{"formula": "cuprite Cu2O", "xc": "PBEsol", "Poisson's ratio (Hill average)": 0.479, "longitudinal speed of sound in a polycrystal [km/s]": 4.686, "transverse speed of sound in a polycrystal [km/s]": 0.950, "elastic Debye temperature [K]": 138.8, "observed": "Poisson's ratio 0.454 (single crystal, ultrasonic), longitudinal speed of sound 4.5 km/s (single crystal), Debye temperature 188 K"}
{"formula": "BaNb2O6Pb", "sg": "No. 225", "xc": "PBE", "Poisson's ratio (Hill average)": 0.342, "longitudinal speed of sound in a polycrystal [km/s]": 5.825, "transverse speed of sound in a polycrystal [km/s]": 2.855, "elastic Debye temperature [K]": 398.1}
{"formula": "vacancy-ordered double perovskite Cs2SnBr6", "sg": "Fm-3m", "xc": "LDA", "Poisson's ratio (Hill average)": 0.290, "longitudinal speed of sound in a polycrystal [km/s]": 2.635, "transverse speed of sound in a polycrystal [km/s]": 1.433, "elastic Debye temperature [K]": 150.1}
{"formula": "K2Te", "sg": "No. 225", "xc": "LDA", "Poisson's ratio (Hill average)": 0.308, "longitudinal speed of sound in a polycrystal [km/s]": 3.125, "transverse speed of sound in a polycrystal [km/s]": 1.646, "elastic Debye temperature [K]": 158.0}
{"formula": "Mn6FeCu", "sg": "Pm-3", "xc": "PBE", "remark": "doubtful", "Poisson's ratio (Hill average)": 0.342, "longitudinal speed of sound in a polycrystal [km/s]": 6.711, "transverse speed of sound in a polycrystal [km/s]": 3.285, "elastic Debye temperature [K]": 496.7}
{"formula": "PdSiTi", "sg": "No. 216", "xc": "PBEsol", "Poisson's ratio (Hill average)": 0.326, "longitudinal speed of sound in a polycrystal [km/s]": 6.276, "transverse speed of sound in a polycrystal [km/s]": 3.191, "elastic Debye temperature [K]": 419.5}
{"formula": "OW", "sg": "No. 221", "xc": "r2SCAN", "Poisson's ratio (Hill average)": 0.337, "longitudinal speed of sound in a polycrystal [km/s]": 5.824, "transverse speed of sound in a polycrystal [km/s]": 2.886, "elastic Debye temperature [K]": 425.7}
{"formula": "cubic NNb", "xc": "PBE", "Poisson's ratio (Hill average)": 0.312, "longitudinal speed of sound in a polycrystal [km/s]": 7.696, "transverse speed of sound in a polycrystal [km/s]": 4.023, "elastic Debye temperature [K]": 604.0, "observed": "Poisson's ratio 0.26 (sound velocity), Debye temperature 363 K (calorimetric, heat capacity); NNb (hexagonal epsilon-NNb, P63/mmc): longitudinal speed of sound 8.77 km/s (ceramic, 300 K, ultrasonic interferometry), transverse speed of sound 4.91 km/s (ceramic, 300 K, ultrasonic interferometry)"}
{"formula": "cubic HfO3Sr", "sg": "No. 221", "case": "at 4.5 GPa", "xc": "rVV10", "Poisson's ratio (Hill average)": 0.260, "longitudinal speed of sound in a polycrystal [km/s]": 6.550, "transverse speed of sound in a polycrystal [km/s]": 3.730, "elastic Debye temperature [K]": 512.0, "observed": "HfO3Sr (orthorhombic perovskite, Pnma) at ambient pressure: longitudinal speed of sound 6118 m/s (ceramic, 298 K, 91% dense, ultrasonic pulse-echo), transverse speed of sound 3531 m/s (ceramic, 298 K, 91% dense, ultrasonic pulse-echo), Debye temperature 490 K (ceramic, from elastic constants, 91% dense, ultrasonic pulse-echo)"}
{"formula": "In3N4Sc", "sg": "No. 221", "xc": "LDA", "Poisson's ratio (Hill average)": 0.249, "longitudinal speed of sound in a polycrystal [km/s]": 6.802, "transverse speed of sound in a polycrystal [km/s]": 3.932, "elastic Debye temperature [K]": 566.9}
{"formula": "α-Sn", "sg": "No. 227", "xc": "WC", "Poisson's ratio (Hill average)": 0.283, "Vickers hardness (empirical estimate) [GPa]": 3.280, "longitudinal speed of sound in a polycrystal [km/s]": 3.592, "transverse speed of sound in a polycrystal [km/s]": 1.978, "elastic Debye temperature [K]": 199.7, "observed": "Debye temperature 210 K (gray, calorimetric, low-temperature limit); Sn (I41/amd): Poisson's ratio 0.33 (293 K, annealed), Vickers hardness 0.049 GPa, longitudinal speed of sound 3.43 km/s, transverse speed of sound 1.61 km/s"}
{"formula": "cubic O3SrTi", "sg": "No. 221", "xc": "PBE", "Poisson's ratio (Hill average)": 0.235, "longitudinal speed of sound in a polycrystal [km/s]": 7.929, "transverse speed of sound in a polycrystal [km/s]": 4.670, "elastic Debye temperature [K]": 668.9, "observed": "Poisson's ratio 0.236, longitudinal speed of sound 8.03 km/s (perovskite, isotropic aggregate value), transverse speed of sound 4.77 km/s (perovskite, isotropic aggregate), Debye temperature 689.6 K (perovskite, cubic, 298 K, from elastic constants, Hill average of single-crystal constants, ultrasonic pulse)"}
{"formula": "NiSnTh", "sg": "No. 216", "xc": "AM05", "Poisson's ratio (Hill average)": 0.291, "longitudinal speed of sound in a polycrystal [km/s]": 4.243, "transverse speed of sound in a polycrystal [km/s]": 2.305, "elastic Debye temperature [K]": 269.9}
{"formula": "sphalerite TeZn", "xc": "PBE", "Poisson's ratio (Hill average)": 0.285, "longitudinal speed of sound in a polycrystal [km/s]": 3.706, "transverse speed of sound in a polycrystal [km/s]": 2.032, "elastic Debye temperature [K]": 218.4, "observed": "Poisson's ratio 0.3 (isotropic average of measured elastic constants), longitudinal speed of sound 3.8 km/s (298 K), Debye temperature 215 K (zinc blende, effective value from Lamb-Mössbauer factor, 67Zn Mössbauer recoil-free fraction)"}
{"formula": "AsLi3", "sg": "No. 221", "xc": "PBE", "Poisson's ratio (Hill average)": 0.270, "longitudinal speed of sound in a polycrystal [km/s]": 4.936, "transverse speed of sound in a polycrystal [km/s]": 2.769, "elastic Debye temperature [K]": 366.0}
{"formula": "Al2CoRu", "sg": "No. 225", "xc": "PBE", "Poisson's ratio (Hill average)": 0.254, "longitudinal speed of sound in a polycrystal [km/s]": 6.959, "transverse speed of sound in a polycrystal [km/s]": 3.994, "elastic Debye temperature [K]": 567.2}
{"formula": "altaite (PbTe)", "xc": "PBEsol", "Poisson's ratio (Hill average)": 0.247, "longitudinal speed of sound in a polycrystal [km/s]": 3.136, "transverse speed of sound in a polycrystal [km/s]": 1.818, "elastic Debye temperature [K]": 186.7, "observed": "Poisson's ratio 0.26, longitudinal speed of sound 2900 m/s (NaCl type), transverse speed of sound 1610 m/s (300 K, ultrasonic pulse-echo), Debye temperature 168 K (rocksalt, single crystal, calorimetric, thermal relaxation calorimetry)"}
{"formula": "AgF6GeK", "sg": "No. 216", "xc": "PBE+D3(BJ)", "Poisson's ratio (Hill average)": 0.385, "longitudinal speed of sound in a polycrystal [km/s]": 3.869, "transverse speed of sound in a polycrystal [km/s]": 1.675, "elastic Debye temperature [K]": 217.5}
{"formula": "diamond cubic Si", "sg": "Fd-3m", "xc": "r2SCAN", "Poisson's ratio (Hill average)": 0.215, "Vickers hardness (empirical estimate) [GPa]": 10.38, "longitudinal speed of sound in a polycrystal [km/s]": 9.045, "transverse speed of sound in a polycrystal [km/s]": 5.447, "elastic Debye temperature [K]": 659.4, "observed": "Poisson's ratio 0.27 (298 K), microindentation hardness 11.27 GPa, longitudinal speed of sound 9101 m/s, transverse speed of sound 5.34 km/s, Debye temperature 650 K (diamond, 0 K)"}
{"formula": "PtRu3", "sg": "No. 221", "xc": "PBEsol", "Poisson's ratio (Hill average)": 0.242, "longitudinal speed of sound in a polycrystal [km/s]": 6.380, "transverse speed of sound in a polycrystal [km/s]": 3.720, "elastic Debye temperature [K]": 513.4}
{"formula": "HfN4Zr3", "sg": "No. 221", "case": "with the lattice vectors of HfTi3N4", "xc": "PBEsol", "Poisson's ratio (Hill average)": 0.305, "longitudinal speed of sound in a polycrystal [km/s]": 8.905, "transverse speed of sound in a polycrystal [km/s]": 4.717, "elastic Debye temperature [K]": 730.7}
{"formula": "beta-Mg2Si", "xc": "r2SCAN", "Poisson's ratio (Hill average)": 0.160, "longitudinal speed of sound in a polycrystal [km/s]": 7.947, "transverse speed of sound in a polycrystal [km/s]": 5.055, "elastic Debye temperature [K]": 597.7, "observed": "Poisson's ratio 0.18, Debye temperature 578 K (from elastic constants, from measured elastic constants)"}
{"formula": "NaCl-type IK", "xc": "LDA", "Poisson's ratio (Hill average)": 0.292, "longitudinal speed of sound in a polycrystal [km/s]": 2.759, "transverse speed of sound in a polycrystal [km/s]": 1.495, "elastic Debye temperature [K]": 145.3, "observed": "Poisson's ratio 0.29 (isotropic average of measured elastic constants), longitudinal speed of sound 2.498 km/s (rock salt, single crystal, 300 K, Hill average of single-crystal constants, ultrasonic pulse), transverse speed of sound 1.382 km/s (rock salt, single crystal, 295 K, Hill average of single-crystal constants, ultrasonic pulse), Debye temperature 130.8 K (NaCl structure, 0 K, from elastic constants, low-temperature limit)"}
{"formula": "antiperovskite InNSc3", "xc": "r2SCAN", "Poisson's ratio (Hill average)": 0.190, "longitudinal speed of sound in a polycrystal [km/s]": 6.838, "transverse speed of sound in a polycrystal [km/s]": 4.231, "elastic Debye temperature [K]": 532.2}